Calculated properties

Task: estimate the DFT (r2SCAN) result for CuPt-ordered InAlP2 (-3% biaxial strain in the (0001) plane).
Answer: strain along the (0001) plane normal 1.683 %

Task: estimate the DFT (LDA) result for W2Mo2Te3S3Se2 (No. 6).
Answer: directionally averaged hole effective mass (harmonic mean) 1.123 m_0

Q: What does r2SCAN+D3(BJ) give for alpha-rubidium telluride?
A: The theoretical energy band gap is 2.25 eV.
Experiment gives Rb2Te (phase not stated) a band gap of 3.3 eV.

Task: estimate the M06-SX result for Mg5ZnO6 (No. 155).
Answer: theoretical energy band gap 4.76 eV

Q: What does SG4 give for TaVCu6Zn4 (No. 139)?
A: The formation energy is -0.03 eV atom⁻¹.

Q: What does DFT (LDA) give for RuCuIr2 (Fm-3m)?
A: The near-Fermi-level density of states (DOS, window half-width ≈ 0.2 eV) is 1.608 states/eV per atom, the ⟨vF⟩ is 2.047 10⁵ m/s, the spin polarisation of the electronic states near the Fermi level is -2.27 % and the maximum atom-resolved spin moment is 0.387 μ_B.

Task: estimate the rMS-RPBEl result for YTi2N3 (I4/mmm).
Answer: near-Fermi-level density of states (DOS, window half-width ≈ 0.2 eV) 0.402 states/eV per atom

Task: estimate the DFT (r2SCAN) result for Mg5CdS2Se4 (No. 1).
Answer: conduction-band effective mass 0.23 m_0

Q: What does DFT (LDA) give for MgCd4Te5 (No. 160) (+0.75% uniaxial strain along [1-100])?
A: The volume is 33.5 Å³ per atom.

Q: What does r2SCAN+D4 give for CsSrCO3F (No. 187)?
A: The static dielectric constant ε0 is 6.5.

Q: What does DFT-PBEsol give for TaRu3B (No. 221)?
A: The volume is 13.1 Å³ per atom.

Task: estimate the rev-vdW-DF2 result for BaCa2Mg (No. 225).
Answer: formation energy -0.01 eV atom⁻¹

Task: estimate the optB86b-vdW result for 1T-platinum ditelluride (+1% uniaxial strain along [11-20]).
Answer: volume 25.1 Å³ per atom
In experiments on unstrained PtTe2 (P-3m1), the volume is 24.43 Å³/atom (diffraction).

Q: What does HSE06+D3 give for C2HgN2S2 (P21/c) (on the lattice of C2HgN2Se2)?
A: The theoretical minimum direct band gap is 3.898 eV.

Q: What does PET-OMAD-S (machine-learned potential) give for HfSb2 (hafnium diantimonide) (No. 129) (remark: without LO-TO splitting)?
A: The top zone-centre optical mode is 204 cm⁻¹.

Task: estimate the hybrid DFT (HSE06) result for Ba4Tl3InBi4 (No. 8).
Answer: theoretical energy band gap 0.94 eV

Q: What does DFT (LDA) give for In4Bi (No. 164) (-1.6% uniaxial strain along [1-100])?
A: The volume is 26.2 Å³ per atom.

Task: estimate the hybrid DFT (HSE06) result for CuCrSe2 (R3m) (at 5 GPa).
Answer: maximum atom-resolved spin moment 3.076 μ_B

Q: What does HSE06+D3 give for PS (No. 15) (at 4 GPa)?
A: The theoretical energy band gap is 2.39 eV.

Task: estimate the DFT (r2SCAN) result for Cd2Zr3O8 (No. 12).
Answer: volume 14.2 Å³ per atom

Task: estimate the hybrid DFT (HSE06) result for Rb2CuAuO4 (No. 38).
Answer: volume 21.0 Å³ per atom

Task: estimate the DFT (r2SCAN) result for ZrTiF6 (No. 225) (remark: not the ground state).
Answer: near-Fermi-level density of states (DOS, window half-width ≈ 0.4 eV) 0.436 states/eV per atom, spin polarisation of the electronic states near the Fermi level 99.56 % and maximum atom-resolved spin moment 1.305 μ_B

Q: What does TASK give for Ge3S5Se (No. 8) (remark: doubtful)?
A: The directionally averaged hole effective mass (harmonic mean) is 0.516 m_0.

Task: estimate the LDA (VWN) result for CdAg6Al (No. 187).
Answer: near-Fermi-level density of states (DOS, window half-width ≈ 0.2 eV) 0.334 states/eV per atom